Calculated properties

Task: estimate the hybrid DFT (HSE06) result for the (11-20) face of rhombohedral Hg2Mg3S4Se (R3m) (8.2 Å thick film).
Answer: ionization energy 6.3 eV

Task: estimate the DFT (PBE) result for the (10-10) face of trigonal LiSbTe2 (P-3m1) (14.8 Å thick film).
Answer: ionization energy 4.9 eV

Q: What does DFT (r2SCAN) give for the (100) face of tetragonal HfThSi2O8 (I-4m2) (3.4 Å thick film)?
A: The ionization energy is 7.3 eV.

Task: estimate the DFT (PBE) result for the (11-20) face of rhombohedral ordered AlP0.75As0.25 (R3m) (7.9 Å thick film).
Answer: ionization energy 5.6 eV

Q: What does r2SCAN+D3(BJ) give for a sheet of Hf3SSe5 (Cm) (3 layers) (remark: doubtful)?
A: The ionization energy is 5.9 eV.

Q: What does SCAN give for the (010) face of monoclinic In3Al2P4Sb (Cm) (8.2 Å thick film)?
A: The ionization energy is 5.5 eV.

Q: What does DFT (LDA) give for the (11-20) face of hexagonal Tl3Cl2I (P-6m2) (6.9 Å thick film)?
A: The ionization energy is 5.7 eV.

Task: estimate the PBE+D3 result for a free-standing 2D crystal of ε-indium(II) selenide (thickness 1 layer).
Answer: ionization energy 6.0 eV

Q: What does DFT (PBE) give for the (110) face of tetragonal ordered Ba0.5Sr0.5O (P4/mmm) (5.4 Å thick film)?
A: The ionization energy is 2.9 eV.

Q: What does DFT (PBEsol) give for the (0001) face of quartz (silicon(IV) oxide) (P3_221) (9.1 Å thick film)?
A: The ionization energy is 8.4 eV.
Measurements on SiO2 (amorphous) find an ionisation energy of 9.4 eV.

Q: What does RPBE give for the (110) face of BC8 elemental silicon (14.1 Å slab, dangling bonds saturated with H)?
A: The ionization energy is 4.2 eV.

Q: What does DFT (PBE) give for the (100) face of monoclinic Pb4S2SeTe (C2/m) (14.1 Å thick film)?
A: The ionization energy is 5.4 eV.

Task: estimate the DFT (LDA) result for the (110) face of cubic indium monophosphide (F-43m) (12.6 Å thick film).
Answer: ionization energy 5.4 eV
When it is measured, the ionisation energy is 5.69 eV (zincblende, (110) face, 300 K, photoemission).

Task: estimate the PBE+D3 result for a sheet of In6Se5S (Cm) (1 layer) (remark: doubtful).
Answer: ionization energy 6.1 eV

Q: What does DFT (r2SCAN) give for the (0001) face of trigonal germanium disulphide (P3_221) (9.2 Å thick film)?
A: The ionization energy is 6.9 eV.

Q: What does MS2 give for the (110) face of alpha-stannous sulfide (Pnma) (9.5 Å thick film)?
A: The ionization energy is 5.1 eV.
When SnS (Pnma) is measured, the ionisation energy is 4.71 eV (single crystal, 300 K, XPS).

Q: What does optB88-vdW give for a free-standing 2D crystal of hexagonal ordered In0.5Ga0.5S (P6_3mc) (thickness 1 layer) (remark: doubtful)?
A: The ionization energy is 6.5 eV.

Task: estimate the PBE+D3(BJ) result for a free-standing 2D crystal of orthorhombic Al2PCl (Pmn2_1) (thickness 1 layer).
Answer: ionization energy 6.1 eV

Task: estimate the hybrid DFT (HSE06) result for the (010) face of monoclinic GeSi2N4 (P2_1/m) (4.4 Å thick film).
Answer: ionization energy 6.7 eV

Q: What does PBE+rVV10L give for a sheet of WSeTe (P-3m1) (2 layers) (remark: doubtful)?
A: The ionization energy is 5.3 eV.

Q: What does DFT (PBEsol) give for the (100) face of tetragonal LaSi2NbO8 (I-4m2) (10.3 Å thick film)?
A: The ionization energy is 7.0 eV.

Task: estimate the PBE+D3 result for the (110) face of rock-salt lithium chloride (Fm-3m) (16.1 Å thick film).
Answer: ionization energy 6.4 eV

Q: What does DFT (r2SCAN) give for the (100) face of orthorhombic ordered Ga0.2Al0.8Sb (Imm2) (8.7 Å thick film)?
A: The ionization energy is 5.0 eV.

Task: estimate the DFT (r2SCAN) result for the (110) surface of chalcopyrite AgGaS2 (I-42d) (8.2 Å film).
Answer: ionization energy 6.2 eV

Task: estimate the DFT (PBEsol) result for the (11-20) face of rhombohedral ordered Sn0.25Ge0.75 (R3m) (4.2 Å slab, dangling bonds saturated with H).
Answer: ionization energy 4.9 eV

Q: What does DFT (PBEsol) give for a sheet of Sc3Sb5Te12 (remark: doubtful)?
A: The ionization energy is 5.0 eV.

Q: What does DFT (LDA) give for the (110) face of anatase-type zirconium(IV) oxide (I4_1/amd) (7.0 Å thick film)?
A: The ionization energy is 6.1 eV.

Q: What does DFT (PBE) give for the (100) face of rutile titanium(IV) oxide (11.6 Å thick film)?
A: The ionization energy is 7.6 eV.
Experiment gives TiO2 (P42/mnm) an ionisation energy of 8 eV ((110) face).

Q: What does HSE06+D3(BJ) give for the (11-20) surface of InGaZnO4 (R3m) (6.6 Å film)?
A: The ionization energy is 7.3 eV.

Q: What does DFT (PBE) give for a free-standing 2D crystal of Hf6Te5SeS6?
A: The ionization energy is 5.2 eV.

Q: What does PBE+D3 give for a free-standing 2D crystal of monoclinic Bi2Sb2STe5 (Pm) (thickness of 3 layers) (remark: doubtful)?
A: The ionization energy is 5.2 eV.

Task: estimate the HSEsol result for a sheet of 1T-SnSe2 (P-3m1) (2 layers).
Answer: ionization energy 6.5 eV